## rhombohedral MnPoBr6 in R3, No. 146
r²SCAN+U+rVV10 results
remark: the magnetic order is undecided
net magnetization: 0.00 Bohr magnetons per atom

## monoclinic KLa2NiO5 (potassium lanthanum nickel oxide) in P21/c, No. 14
r²SCANh results
theoretical direct gap Eg^dir: 2.05 eV
calculated density: 5.66 g/cm3

## orthorhombic NaScSnS4 (sodium scandium tin sulfide) in Pmma, No. 51
r2SCAN results
heat of formation: -1.34 eV per atom

## orthorhombic MnCrCl4 (manganese chromium chloride) in Fdd2, No. 43
r2SCAN results
maximum atomic magnetic moment μ_max: 4.40 Bohr magnetons
saturation magnetization: 0.09 T
E(lowest non-FM order) − E(FM): -23 meV per magnetic atom

## cubic Ta-Pt compound TaPt3 in Pm-3m, No. 221
PBE results
atomic volume: 16.0 Å³ per atom
experimental value: TaPt3 (Pmmn): volume 15.39 Å³/atom (diffraction)

## tetragonal KFe2OF5 in P4/mmm, No. 123
r²SCAN+U results
calculated density: 3.58 g/cm3

## cubic Ru-Zn compound RuZn6 in Fm-3m, No. 225
r2SCAN results
net magnetization: 0.00 Bohr magnetons per atom

## Mn5F12 in C2/m
r2SCAN results
calculated density: 3.74 g/cm3
energy above the lowest-energy combination of other phases: 21 meV/atom
atomization energy per atom: 4.43 eV per atom

## tetragonal TiBeSi2 (titanium beryllium silicide) in I4/mmm, No. 139
r2SCAN results
heat of formation: -0.30 eV per atom

## Cu2MgScSe4 in I-42m
PBE results
heat of formation: -0.79 eV per atom

## cubic Li-Hf-Ir-Sn compound LiHfIrSn in F-43m, No. 216
HSE06 results
theoretical direct gap Eg^dir: 2.88 eV

## tetragonal U-Fe-Ni-Rh compound UFeNiRh4 in P4/mmm, No. 123
PBE results
atomic volume: 15.6 Å³ per atom

## rhombohedral Bi2Cu3S5 (bismuth copper sulfide) in R-3m, No. 166
r2SCAN results
calculated density: 6.00 g/cm3
atomization energy per atom: 3.41 eV per atom
electronic density of states at the Fermi level N(EF): 0.304 per eV per atom

## orthorhombic FeTcO3 (iron technetium oxide) in Pnma, No. 62, double counting: fixed, kelvin: 600
PBEsol+DMFT at 600 K with a fixed double counting, paramagnetic results
Eg (DMFT, paramagnetic): 0.7 eV
largest long-lived local moment of the paramagnet along a single axis from dynamical mean-field theory: 3.8 Bohr magnetons
largest single-axis instantaneous local moment from dynamical mean-field theory: 3.81 Bohr magnetons

## cubic Eu-Ga compound EuGa3 in Pm-3m, No. 221
r2SCAN results
atomic volume: 20.3 Å³ per atom

## hexagonal Ba-Mg-Tl compound BaMgTl in P63/mmc, No. 194
r2SCAN results
modulus of rigidity (G): 18 GPa
elastic modulus (E): 43 GPa